Simulation summary

According to DFT (r2SCAN), a neutral In antisite on the Ti site (next to 2 Hf, 4 In and 6 Ti) in Hf$_2$Ti$_4$In$_3$ [C2/m, No. 12] (periodic cell with 27 atoms) has an average displacement of first-nearest-neighbor atoms away from the defect site of 0.056 Å and a largest displacement magnitude among host-lattice atoms of 0.104 Å.
According to HSEsol, a (110) slab of Nb$_2$Mo$_2$CN$_3$ [P2/m, No. 10] (7.6 Å thick) has a computed bandgap energy of 0.00 eV.
At the DFT (r2SCAN) level, ZrTaSe$_2$Te$_2$ [P-3m1, No. 164] shows a mean density of states in a window of roughly ±0.4 eV centred on E$_F$ of 0.389 states/eV per atom.
According to SevenNet-0 (machine-learned potential), NiCu$_3$Al$_3$ [R3m, No. 160] has a bulk modulus B of 109 GPa.
At the r2SCAN+D3(BJ) level, Se18S8I [C2] (middle pair) shows a computed largest energy gap near the Fermi level of 0.465 eV and a computed gap between the highest occupied and lowest unoccupied levels of 0.288 eV.
At the DFT (r2SCAN) level, the neutral B vacancy in Ba$_2$PbB$_6$O$_{12}$ [R-3, No. 148] (periodic cell with 42 atoms) shows a net spin magnetisation per cell of 1 Bohr magnetons and a maximum local spin moment of 0.445 Bohr magnetons.
According to r2SCAN+rVV10, Mn-site Li in MnFeCo$_2$Ni$_4$ [P-4m2, No. 115] (1 out of 4) has a mean density of states in a window of roughly ±0.4 eV centred on E$_F$ of 0.661 states/eV per atom, a spin polarization near E$_F$ of -53.30 %, a net spin magnetisation per cell of 46.58 Bohr magnetons and a maximum local spin moment of 3.549 Bohr magnetons.
At the hybrid DFT (HSE06) level, a (100) slab of Au$_8$InSn$_2$ [C2/m, No. 12] (7.4 Å thick) (remark: doubtful: it includes the strain energy of another functional's geometry) shows a surface energy σ of 0.48 J/m².
According to DFT (PBEsol), the (110) surface of ZrTiFe2 [P4/mmm] (6.4 Å film) has a surface energy σ of 2.38 J/m².
At the DFT (r2SCAN) level, a neutral Ti-on-Hf antisite (site 3 of 3) in Hf5TiN6 [P2/m] (24-atom cell) shows a mean density of states in a window of roughly ±0.4 eV centred on E$_F$ of 0.342 states/eV per atom.
According to SG4, a (010) slab of Ga$_5$Ge [Cmmm, No. 65] (17.9 Å thick) has a work function Φ of 4.20 eV.
At the DFT (r2SCAN) level, In-site Zn in silver indium selenide (AgInSe$_2$) [R-3m, No. 166] (1 out of 7) shows a mean density of states in a window of roughly ±0.4 eV centred on E$_F$ of 0.357 states/eV per atom.
At the DFT (r2SCAN) level, the (110) surface of Co4Pt4Ni [I4/mmm] (11.2 Å film) shows a total magnetic moment per atom of 1.16 μB/atom.
Experimentally, SiSe2 (Ibam) has a formation enthalpy of -180 kJ/mol (298 K, thermochemical tables). According to r2SCAN+rVV10, SiSe2 [P21/c] (remark: doubtful: it includes the strain energy of another functional's geometry) has a ΔH$_f$ of -0.50 eV atom⁻¹.
At the DFT (PBEsol) level, Bi-site Sn in KBiO$_2$ [C2/c, No. 15] (1 out of 8) shows a computed gap between the highest occupied and lowest unoccupied levels of 0.428 eV.
At the DFT (PBEsol) level, Pd$_2$Co$_8$Ni [C2/m, No. 12] shows a total magnetic moment per atom of 1.35 μB/atom.
At the DFT (PBEsol) level, AgCd$_2$GaS$_4$ [I-42m, No. 121] shows a ΔH$_f$ of -0.59 eV atom⁻¹.
At the DFT (r2SCAN) level, a (11-20) slab of Zr$_3$TaC$_2$N$_2$ [R-3m, No. 166] (4.8 Å thick) shows a work function Φ of 3.24 eV.
At the DFT (r2SCAN) level, the (010) surface of NiCuAl [Cmcm] (11.7 Å film) shows a computed bandgap energy of 0.00 eV.
At the DFT (r2SCAN) level, a (11-20) film of Mg$_2$InN (≈8-Å-thick layer with the outermost In substituted by Sc, indices in the ordered crystal's lattice basis) (remark: doubtful) shows a mean density of states in a window of roughly ±0.2 eV centred on E$_F$ of 0.306 states/eV per atom.
At the DFT (r2SCAN) level, Ta$_2$Re$_4$W [C2/m, No. 12] shows a computed bandgap energy of 0.00 eV.
At the DFT (r2SCAN) level, a (10-10) slab of Y$_6$GaAs$_2$ [P-62m, No. 189] (13.6 Å thick) shows an avg. NN distance r$_{NN}$ of 2.948 Å, an extent of the slab's atomic coordinates along the surface normal of 11.88 Å and a shortest interatomic contact of 2.838 Å.
Experimentally, undoped SnS1.6Se0.4 (alloy, P-3m1) has an optical gap of 1.9 eV (300 K, piezoreflectance). At the rVV10 level, Bi substituting for Sn (site 1 of 3) in Sn5S8Se2 [P-3m1] (1 in 15) (remark: doubtful) shows a computed largest energy gap near the Fermi level of 0.515 eV.
According to DFT-LDA, Cu substituting for Zn in ZnIn2S2Se2 [P1] (1 in 5) (remark: doubtful: it includes the strain energy of another functional's geometry) has a substitutional energy of 1.65 eV.
According to HSEsol, a sheet of CaFAt [P4/nmm, No. 129] (layer count 1) has a computed bandgap energy of 4.10 eV.
At the r2SCAN+SOC level, SrAu$_3$Sn$_2$ [C2/m, No. 12] shows a computed bandgap energy of 0.00 eV.
At the DFT (r2SCAN) level, a neutral La antisite on the Ag site in La$_5$AgSn$_2$ [I4/mmm, No. 139] (periodic cell with 32 atoms) shows an average displacement of first-nearest-neighbor atoms away from the defect site of 0.092 Å and a largest displacement magnitude among host-lattice atoms of 0.280 Å.
At the DFT (PBEsol) level, a (001) slab of VSn [I4/mmm, No. 139] (22.3 Å thick) shows a work function Φ of 4.40 eV.
According to DFT (r2SCAN), Cu-site Pt in stannite copper cadmium tin selenide [I-42m, No. 121] (1 out of 8) has a cell length a of 5.841 Å, a length of lattice vector c of 11.61 Å, an average of the 4 shortest interatomic distances from the doping site of 2.478 Å and a ΔV/V (per-atom volumes) of 0.777 %.
According to vdW-DF-C09, a (100) slab of Sc$_4$CNO$_2$ [I4/mmm, No. 139] (6.7 Å thick) (remark: doubtful) has a work function Φ of 2.31 eV.
At the AM05 level, a (010) slab of HfZr$_2$TiN$_4$ [C2/m, No. 12] (6.3 Å thick) shows a mean density of states in a window of roughly ±0.2 eV centred on E$_F$ of 0.461 states/eV per atom.
According to MS-B86bl, a (110) slab of HfTiMoCo [F-43m, No. 216] (4.4 Å thick) has a mean density of states in a window of roughly ±0.2 eV centred on E$_F$ of 1.161 states/eV per atom.